First-principles data

* ordered Cd$_{0.5}$Zn$_{0.5}$Te (R3m, rhombohedral), (11$\bar{2}$0)-oriented surface, 6.6 Å film: PBEsol surface energy per unit area 0.3 J m-2
* alpha-NaFeO2-type KBiS$_2$: r2SCAN+rVV10 calculated largest eigenvalue gap in the neighborhood of the Fermi level 1.749 eV, calculated HOMO-LUMO energy gap ΔE$_{HL}$ 1.749 eV [expt.: band gap 1.55 eV (powder, diffuse reflectance)]
* Ba$_2$CaPbTi$_4$O$_{12}$ (I4/mmm, tetragonal): MACE-MPA-0 (machine-learned potential) Γ-point frequency of the computational cell's topmost phonon branch 770.9 cm⁻¹
* wurtzite CdS (P6$_3$mc, hexagonal), (10$\bar{1}$0)-oriented surface, 14.5 Å film: PBE0@PBE VBM depth below vacuum 7.0 eV [expt.: CdS (P63mc): ionisation energy 7.26 eV (photoemission)]
* Al$_5$N$_3$As$_2$ (I$\bar{4}$m2, tetragonal), (100)-oriented surface, 3.5 Å film: vdW-DF electron affinity 3.4 eV
* Cd3Hg3STe5 (Cm), neutral Cd interstitial, 36-atom cell: HSE06 calculated largest eigenvalue gap in the neighborhood of the Fermi level 0.917 eV, calculated HOMO-LUMO energy gap ΔE$_{HL}$ 0.917 eV
* RhPt2 (P-3m1), Au substituting for Rh, under +1.5% of biaxial strain in the (0001) plane ({111} on the underlying cubic axes), 1 in 9: PBE lattice parameter a 2.819 Å, c-axis lattice parameter 6.730 Å, mean distance between the dopant and its 12 nearest neighbours 2.816 Å, ΔV$_{atom}$/V$_{atom}$ 0.652 %
* TaMoS$_2$Se$_2$ (P3m1, trigonal), Sb incorporated on the Ta sublattice, 1 in 4: MS2 (remark: doubtful: it includes the strain energy of another functional's geometry) substitution energy 4.2 eV
* BaCuZnAs$_2$ (I$\bar{4}$m2, tetragonal), Hf incorporated on the Ba sublattice, 1 in 5: PBE density of states within about 0.4 eV of the Fermi energy 0.303 states/eV per atom
* GaAlAsBi (R3m): PET-OMat-S (machine-learned potential) (remark: without LO-TO splitting) top zone-centre optical mode 334 cm⁻¹
* alpha-Sr$_2$VO$_4$ (I4/mmm, tetragonal): PBE formation energy -2.8 eV atom⁻¹
* TiSiGe (F222, orthorhombic): PBE formation energy -0.5 eV atom⁻¹
* CdGeN2 (P3m1), (11-20) surface, 6.6 Å film: PBEsol calculated E$_g$^dir 0.263 eV
* SnGe3 (R3m), neutral H interstitial, 28-atom cell, Sn-rich: PBEsol defect formation energy 1.1 eV
* FeCo (Pm$\bar{3}$m, cubic): revPBE net spin moment 2.2 μ_B/atom [expt.: saturation moment per atom 2.5 μB (0 K)]
* ordered Hf$_{0.5}$Zr$_{0.5}$N (Pmmn, orthorhombic), (001)-oriented surface, 5.5 Å film: PET-OMat-S (machine-learned potential) surface energy per unit area 1.4 J m-2
* GaAl4As5 (Imm2), (100) surface, 6.0 Å film: PET-OMat-S+D3(BJ) (machine-learned potential) surface energy per unit area 1.0 J m-2
* Ga$_5$AlP$_6$ (P3m1, trigonal), Sn incorporated on the Ga sublattice (site 1 of 5), 20% Sn: B3LYP (remark: doubtful) calculated largest eigenvalue gap in the neighborhood of the Fermi level 0.649 eV, net spin magnetisation per cell 0.500 μB, maximum site-projected spin moment 0.101 μB
* C (C2/m, monoclinic): HSE06 calculated HOMO-LUMO energy gap ΔE$_{HL}$ 0.052 eV
* TiO2(B) (C2/m), (001) surface, 6.3 Å film: LAK (remark: doubtful: it includes the strain energy of another functional's geometry) surface energy per unit area 0.6 J m-2 [expt.: TiO2 (rutile, P42/mnm): mean surface energy 2.2 J/m² (anhydrous surface)]
* HgCd2S2Se (P3m1), (11-20) surface, 6.3 Å film: PBE+D4 surface energy per unit area 0.5 J m-2
* AlB$_3$N$_4$, atomically thin sheet: rVV10 (remark: doubtful: it includes the strain energy of another functional's geometry) enthalpy of mixing from the two-dimensional end members BN and AlN of the same structure type 262.7 meV atom⁻¹
* B1 AgCl, (001)-oriented surface, 16.9 Å film: PBE VBM depth below vacuum 5.5 eV [expt.: AgCl (Fm-3m): ionisation energy 6 eV (photoemission threshold)]
* scotlandite (PbSO$_3$), (010)-oriented surface, 10.6 Å film: HSE06@PBE VBM depth below vacuum 6.9 eV